Simulation summary

Cd4Mg3S2Se5 [R3m, no. 160] (ε_biax = +2.4% in the (11-20) plane, all other strains zero) was studied in r2SCAN meta-GGA, where its strain energy E_s equals 11.36 meV per atom and its mean in-plane stress σ_∥ (positive = tensile) equals 3.634 GPa. Within DFT (PBEsol), CaLi4As2 [R-3m, no. 166] is found to have a V/N of 17.5 Å3/atom. ScMnPt2 [P4/mmm, no. 123] was studied in TM, where its average DOS within approximately ±0.2 eV of the Fermi level equals 0.354 states/eV per atom, its mean magnitude of the group velocity on the Fermi surface equals 4.608 10⁵ m/s, its spin polarization around the Fermi energy equals -84.82 % and its highest spin moment of any atom equals 3.628 μB. Within PBEsol+DMFT, Mg3NiAu2 [P4/mmm] is found to have a computed VBM–CBM gap of 0.00 eV. CaPb2Te3 [P-3m1] (on the lattice of SrPb2Te3) was studied in DFT (PBEsol), where its elastic modulus C33 equals 55.72 GPa, its elastic modulus C44 equals 32.37 GPa, its isotropic Poisson ratio (VRH) equals 0.238, its longitudinal wave velocity of the polycrystalline aggregate equals 3.106 km s⁻¹, its transverse wave speed c_T in a polycrystalline solid equals 1.821 km s⁻¹ and its Θ_D (elastic) equals 184.9 K. inverse perovskite La3InN was studied in WC+SOC, where its average DOS within approximately ±0.2 eV of the Fermi level equals 0.540 states/eV per atom. Ca3SeTe2 [P-3m1, no. 164] was studied in r2SCAN meta-GGA, where its conduction-band effective mass equals 0.38 m0. Hf2Nb3MoN6 [Amm2, no. 38] ((001) in-plane biaxial strain of -3%) was studied in r2SCAN meta-GGA, where its average DOS within approximately ±0.4 eV of the Fermi level equals 0.334 states/eV per atom, its strain energy E_s equals 41.92 meV per atom and its mean in-plane stress σ_∥ (positive = tensile) equals -21.12 GPa. PdCd [Pm-3m] was studied in rev-vdW-DF2, where its V/N equals 17.4 Å3/atom. Experimentally, PdCd (P4/mmm) has a volume of 16.64 Å³/atom (diffraction). ScIn3S6 [R-3] (+1% biaxial strain in the (10-10) plane, other dimensions held) was studied in r2SCAN meta-GGA, where its strain energy E_s equals 2.347 meV per atom and its mean in-plane stress σ_∥ (positive = tensile) equals 1.774 GPa. Within PET-OMat-S (machine-learned potential), VCuSn2 [P4/mmm, no. 123] (remark: not the ground state) is found to have an E_form of 0.20 eV/atom. Within HSE06 hybrid DFT, nickel titanium oxide [R32, no. 155] (R32 ordering, 88% unlike pairs) (remark: not the ground state) is found to have a net magnetic moment μ of 0.40 μB/atom. Experimentally, NiTiO3 (R-3) has a saturation moment per atom of 0.446 μB (in a saturating field, 1.5 K, pulsed-field magnetisation). Within vdW-DF3-opt1, Rh2Al2Sn [P-3m1, no. 164] (fixed Rh2In2Sn cell) is found to have a computed VBM–CBM gap of 0.00 eV. Within rev-vdW-DF2, SnTe2 [R-3m] is found to have a computed VBM–CBM gap of 0.00 eV. Within DFT (PBEsol), ordered Ge0.75Si0.25 [C2/m, no. 12] (+0.5% uniaxial deformation along [100]) is found to have a hole effective mass (harmonic mean over directions) of 0.082 m0. Within r2SCAN meta-GGA, HfTiP [P-62m, no. 189] is found to have an E_form of -1.18 eV/atom.